## hexagonal Ag3Ca3Sb2As (P-62m)
DFT (PBEsol) results
average volume per atom: 22.9 Å³/atom

## rock-salt NaCl (Fm-3m)
DFT (PBE) results
average volume per atom: 22.9 Å³/atom
measured: volume = 22.42 Å³/atom (295 K, diffraction)

## monoclinic TiSiN2O (Cm)
DFT (PBE) results
average volume per atom: 13.3 Å³/atom

## orthorhombic FeTeS (Pmn21)
DFT (PBEsol) results
average volume per atom: 16.6 Å³/atom

## Hg4SeTe2S (Pm)
DFT-LDA results
average volume per atom: 29.9 Å³/atom

## Cd4Zn2Te3S3 (C2)
DFT-LDA results
average volume per atom: 26.5 Å³/atom

## Al2B4P3N3 (C2)
r2SCAN meta-GGA results
average volume per atom: 10.5 Å³/atom

## tetragonal LiInO (P4/mmm)
DFT-LDA results
average volume per atom: 12.7 Å³/atom

## rhombohedral Au3SbS3 (R3c)
DFT (PBEsol) results
average volume per atom: 21.3 Å³/atom

## tetragonal CuCo (P4/mmm)
MEAM (force field) results
average volume per atom: 11.6 Å³/atom

## monoclinic AuRbCl3 (C2/m)
PET-OMat-S+D3(BJ) (machine-learned potential) results
average volume per atom: 29.3 Å³/atom

## CSi3 (R3m)
DFT (PBEsol) results
average volume per atom: 14.2 Å³/atom